- CsKPt2Te4 (Cm, No. 8): HSE06 hybrid DFT calculated Eg^dir 1.49 eV
- KNiO2 (C2/m, No. 12), start: r²SCAN: spin-polarised G0W0 from r²SCAN E(lowest empty d) − E_CBM (G0W0, r2SCAN starting point) 0.00 eV
- GaBr (Cmcm): HSE06 hybrid DFT calculated band gap 1.62 eV
- Sr2NbMoO6 (C2, No. 5): r2SCAN meta-GGA atomic volume 13.0 Å³/atom
- Cu2As (P4/nmm): r2SCAN meta-GGA net spin moment 0.00 μB/atom
- orthorhombic AgTaO3: r2SCAN meta-GGA calculated band gap 2.17 eV
- Rb2Fe2OCl6 (R-3m, No. 166): r²SCAN+U ΔEf -1.57 eV atom⁻¹
- LuYIr8B8 (P-4m2, No. 115): r2SCAN meta-GGA crystal density 14.68 g/cm^3, energy relative to competing phases 62 meV atom⁻¹, E_coh 6.93 eV atom⁻¹, N(EF) 0.37 per eV per atom
- LiFeF4 (P-1, No. 2): r2SCAN meta-GGA ΔEf -2.77 eV atom⁻¹
- zinc-blende GeC (F-43m, No. 216): r2SCAN meta-GGA ΔEf 0.37 eV atom⁻¹
- RbSrTiNbO6 (Cm, No. 8): r2SCAN meta-GGA atomic volume 12.9 Å³/atom
- KLiMn2O4 (C2/m, No. 12): r²SCAN+U+rVV10 ΔEf -2.04 eV atom⁻¹
- CrGe (Pnma, No. 62): r2SCAN meta-GGA calculated band gap 0.00 eV
- Hf3Rh2Si3 (Cmcm, No. 63): DFT (PBE) net spin moment 0.00 μB/atom
- KCuSe (R-3c, No. 167): HSE06 hybrid DFT calculated band gap 2.83 eV
- Cu2WO4 (P4/nbm, No. 125): r2SCAN meta-GGA atomic volume 13.2 Å³/atom [measured: Cu2WO4 (P1): volume 12.58 Å³/atom (diffraction)]
- Na2MnOsO6 (P2_1/c, No. 14): r2SCAN meta-GGA crystal density 6.29 g/cm^3, E_coh 4.70 eV atom⁻¹, N(EF) 0.34 per eV per atom
- BaNiS2 (I2_12_12_1, No. 24): r2SCAN meta-GGA highest magnetic moment on any atom 1.20 μ_B, saturation magnetization 0.00 T, energy gain of the FM state over the most stable alternative spin configuration -33 meV per magnetic atom
- GdBiTe3 (R3m, No. 160): r2SCAN meta-GGA atomic volume 36.1 Å³/atom
- K2CrCl4 (P2_1/c, No. 14): r²SCAN+U+rVV10 crystal density 2.40 g/cm^3, energy relative to competing phases 3 meV atom⁻¹
- Cs2CuBi (Cmcm, No. 63): r2SCAN meta-GGA calculated band gap 1.12 eV
- β-HfNBr: r2SCAN meta-GGA clamped-ion permittivity ε∞ computed with the r2SCAN functional 5.32
- Ni4Mn5F18 (P42/mnm): r²SCAN+U crystal density 4.27 g/cm^3, energy relative to competing phases 5 meV atom⁻¹
- LiCaSb (F-43m, No. 216): r2SCAN meta-GGA net spin moment 0.00 μB/atom
- KCuS (Pnma): DFT (PBEsol) crystal density 2.60 g/cm^3
- EuIn2 (P-3m1, No. 164): DFT (PBE) net spin moment 2.41 μB/atom
- MoCoSi (Pnma, No. 62): r2SCAN meta-GGA ΔEf -0.41 eV atom⁻¹
- LaMoO4Br (Pc, No. 7): G0W0 from HSE06 min. Eg^dir (G0W0, HSE06 start) 4.59 eV, excess of the smallest direct quasiparticle bandgap over the fundamental one in one-shot GW from HSE06 0.00 eV
- YSbAs (P-1, No. 2): r2SCAN meta-GGA ΔEf -0.90 eV atom⁻¹
- Pt4AgHg3 (I4/mmm): r2SCAN meta-GGA crystal density 17.98 g/cm^3, energy relative to competing phases 68 meV atom⁻¹, E_coh 3.40 eV atom⁻¹, N(EF) 0.33 per eV per atom
- Cs2Tl4Se3 (P-1): r²SCAN+rVV10 modulus of rigidity 7 GPa, Young's modulus 19 GPa
- TlHgCl3 (Pm-3m, No. 221): r²SCAN+rVV10 crystal density 5.99 g/cm^3, energy relative to competing phases 77 meV atom⁻¹, E_coh 2.35 eV atom⁻¹